formula  space group  case  experiment  method  result
CoLiNa2H6  -  thin film exposing the (110) face, thickness ≈ 7 Å  -  N12-SX  theoretical smallest direct gap 4.120 eV
Na4InBr5  I4/m  (100) surface, 9.6 Å film  -  sX-LDA  theoretical smallest direct gap 3.609 eV
TaMg2N3 (100) surface  Cmc2_1  t_film = 5.1 Å  -  PBEsol  theoretical smallest direct gap 2.583 eV
Pb3SSeTe (010) surface  P2_1/m  t_film = 8.7 Å  -  HSE06  theoretical smallest direct gap 1.783 eV
GaB2P2Sb  P3m1  -  -  HSE06  theoretical smallest direct gap 1.199 eV; hole mass (harmonic mean over directions) 0.239 m_e
CsAuF6  R-3m  -  -  HSE12  theoretical smallest direct gap 5.319 eV
perovskite SrHfS3  Pnma  (100) surface, 14.1 Å film  -  vdW-DF3-opt1  theoretical smallest direct gap 1.718 eV
Cs2AgCuBr6  I4/mmm  (100) surface, 14.8 Å film  -  HSE06  theoretical smallest direct gap 1.103 eV
HgAsP (11-20) surface  R3m  t_film = 5.1 Å  -  HSE06  theoretical smallest direct gap 1.707 eV
Al3Ga2PAs4 (11-20) surface  R3m  t_film = 6.0 Å  -  PBEsol  theoretical smallest direct gap 0.370 eV
Bi2MgBa2 (100) surface  Cmc2_1  t_film = 5.0 Å  -  r²SCAN  theoretical smallest direct gap 1.264 eV
HgKSe  -  thin film exposing the (001) face, thickness: approx. 7 Å, indexing: ordered cell  -  PBEsol  theoretical smallest direct gap 1.129 eV
In3GaAl2N6  C2  (100) surface, 9.9 Å film  -  PBEsol  theoretical smallest direct gap 1.019 eV
double perovskite TiZnLa2O6 (010) surface  -  t_film = 11.2 Å  bulk TiZnLa2O6 (P21/c): band gap 3.9 eV (powder, diffuse reflectance)  r²SCAN+rVV10  theoretical smallest direct gap 3.416 eV
MoAgLiO4 (100) surface  I-4  t_film = 5.0 Å  -  HSE06  theoretical smallest direct gap 4.678 eV
Sr2PtNiO6  R-3  (11-20) surface, 11.1 Å film  -  HSEsol  theoretical smallest direct gap 0.771 eV
ordered Ga0.4Al0.6N (110) surface  I4/mmm  t_film = 8.2 Å  Ga0.4Al0.6N (alloy, P63mc): band gap 5.0 eV (film, 10 K, band-edge photoluminescence peak)  HSE06  theoretical smallest direct gap 3.259 eV
AuCuCs2Cl2Br4 (100) surface  I4/mmm  t_film = 14.9 Å  -  HSEsol  theoretical smallest direct gap 1.603 eV
CoLaC2 (010) surface  Cc  t_film = 5.4 Å  -  r²SCAN+rVV10  theoretical smallest direct gap 0.346 eV
CoPTe  Pca21  -  -  HSE06  theoretical smallest direct gap 1.283 eV; hole mass (harmonic mean over directions) 0.259 m_e
ordered Hg0.5Zn0.5O  R-3m  -  -  HSE03  theoretical smallest direct gap 2.082 eV
NiPtHf2Si2  R3m  -  -  LDA  theoretical smallest direct gap 1.274 eV
ordered In0.5Ga0.5Te  P-3m1  freestanding sheet, 3 layers thick  -  rVV10  theoretical smallest direct gap 0.482 eV
InNbO4  P2/c  (010) surface, 11.6 Å film  -  HSE06  theoretical smallest direct gap 4.906 eV